compound, space group, case, functional, theoretical energy band gap [eV], experiment
MoZrS4, -, "sheet, using the HfZrS4 cell parameters", revPBE, 0.00, -
Ga7N2P5, "R3m, rhombohedral", biaxially strained by +0.5% in the (0001) plane, GGA-PBEsol, 0.00, -
LaCN2Cl, "P21/m, monoclinic", biaxially strained by +4.5% in the (001) plane, HSE, 4.60, -
WO3, P4/nmm, -, GGA-PBE, 0.51, WO3 (P21/c): band gap = 2.76 eV
Zr2Ta3N5, "R-3m, rhombohedral", at a pressure of 20 GPa, GGA-PBE, 0.00, -
CuAlCl4, "Cmmm, orthorhombic", -, HSE, 2.88, "CuAlCl4 (P-42c): optical gap = 4.39 eV (powder, diffuse reflectance)"
InGa2As2Sb, "I-4m2, tetragonal", -, HSE, 0.53, -
beta-BiI, "C2/m, monoclinic", biaxially strained by +1% in the (100) plane, HSE06@PBE, 1.00, BiI (C2/m): band gap = 0.14 eV (ARPES on cleaved)
ordered Sn0.25Ge0.75, "P-6m2, hexagonal", -, GGA-PBEsol, 0.00, -
HfSSe, "P2/m, monoclinic", biaxially strained by +0.75% in the (100) plane, HSE, 1.20, -
ordered Ga0.5Al0.5N, "P3m1, trigonal", "P3m1 ordering, 50% unlike pairs", HSE, 4.23, -
PtPd2Ni3Si3, "Amm2, orthorhombic", shear strain of +3.38% between the [010] and [001] directions, RPBE, 0.00, -